Calculations on tetragonal BeCdSn2P4 in #82 with HSE yield a calculated min. direct gap of 1.618 eV. With MACE-MPA-0 (machine-learned potential), we obtain for orthorhombic TaNb2Sb3 in #44 (at 6 GPa) (remark: without LO-TO splitting) a highest optical phonon frequency at Γ of 240 cm⁻¹. With r²SCAN, we obtain for Sc2SSe2 in Immm a longest Sc–X distance (X = first-shell neighbor) of 2.711 Å. Calculations on hexagonal Cd2MnS3 in #186 with GGA-PBEsol (remark: not the ground state; without LO-TO splitting) yield a highest optical phonon frequency at Γ of 322 cm⁻¹. Calculations on trigonal BaLaPt2Bi2 in #164 (on the lattice of BaLaNi2Bi2) with HSE (remark: without LO-TO splitting) yield a highest optical phonon frequency at Γ of 171 cm⁻¹. With r²SCAN, we obtain for Hf2Ta3NbC4 in C2 a formation enthalpy of -0.81 eV/atom. Measurements on unstrained ZnWO4 (P2/c) find a static permittivity of 16.6. Calculations on monoclinic ZnWO4 in #13 (-2.4% uniaxial strain along [001]) with GGA-PBEsol yield a static k value of 18.3. Experiment gives Ba3SrTa2O9 (P-3m1) a = 5.95, c = 7.47 Å (powder). With r²SCAN, we obtain for trigonal Ba3SrTa2O9 in #164 a cell length a of 5.962 Å, a length of lattice vector c of 7.572 Å, a density of 7.164 g/cm³, a ⟨dNN⟩ of 2.182 Å, a minimum first-shell distance around Ba of 2.915 Å and a longest Ba–X distance (X = first-shell neighbor) of 2.984 Å. Calculations on Cs3RbH4Se4 in P1 with GGA-PBEsol yield a density of 3.542 g/cm³, a ⟨dNN⟩ of 2.055 Å, a cell length a of 7.307 Å, a unit-cell parameter b of 7.310 Å, a length of lattice vector c of 7.805 Å and an average nearest-neighbor distance around Cs (CN = 10) of 3.556 Å. Calculations on Ta2W2Ir in I4/mmm with MS-B86bl yield a V/N of 16.2 A^3/atom. In experiments on Cu2ZnSnSe4 (I-42m), the volume is 22.93 Å³/atom (diffraction). Calculations on kesterite-type Cu2ZnSnSe4 with vdW-DF3-opt1 yield a V/N of 22.9 A^3/atom. With PET-OMAD-S (machine-learned potential), we obtain for tetragonal CsKGa2S4 in #97 a shear sound speed (polycrystalline) of 2.025 km/s and a Debye temperature from elastic wave velocities of 229.5 K. Calculations on hexagonal Hf4ZnSnO2 in #187 with r²SCAN (remark: doubtful: it relaxed to a cell whose proportions differ from the given one's by over 8%) yield a V/N of 15.9 A^3/atom. With r2SCAN+D3(BJ), we obtain for monoclinic Sc6In3P2N in #12 a formation enthalpy of -1.16 eV/atom. With r²SCAN, we obtain for rhombohedral Cd4SSe2Te in #160 a lowest zone-centre optic mode frequency (negative when imaginary) of 24.75 cm⁻¹. Calculations on SrCaAuP in F-43m with r²SCAN yield an average electron effective mass of 0.17 m0. With GGA-PBEsol, we obtain for Sn3Si7 in I-4m2 (at 1.5 GPa) (remark: without LO-TO splitting) a highest optical phonon frequency at Γ of 473 cm⁻¹. With PET-MAD-S 1.6 (machine-learned potential), we obtain for Sr3NF3 in Pm-3m (remark: without LO-TO splitting) a highest optical phonon frequency at Γ of 297 cm⁻¹. Calculations on hexagonal RuB in #194 with RPA@r2SCAN yield a formation enthalpy of -0.25 eV/atom. Calculations on Hf8Rh2AgAu in I4/mmm (-3% biaxial strain in the (110) plane, other dimensions held) with r²SCAN yield a DOS within ~0.4 eV of EF of 0.527 states/eV per atom, an elastic strain energy of 37.56 meV/atom and a mean in-plane stress σ∥ (positive = tensile) of -10.90 GPa. With r2SCAN+rVV10, we obtain for Pb3Ge2Se2Te3 in Imm2 a calculated band gap of 0.52 eV. Calculations on HgMg4Se2Te3 in R3m with r²SCAN (remark: without LO-TO splitting) yield a highest optical phonon frequency at Γ of 297 cm⁻¹. Calculations on monoclinic KRbI2O6 in #6 with HSE yield a calculated band gap of 3.96 eV. With PET-MAD-S 1.6 (machine-learned potential), we obtain for orthorhombic AlBAsSb in #25 (+0.5% biaxial strain in the (001) plane) a V/N of 20.7 A^3/atom.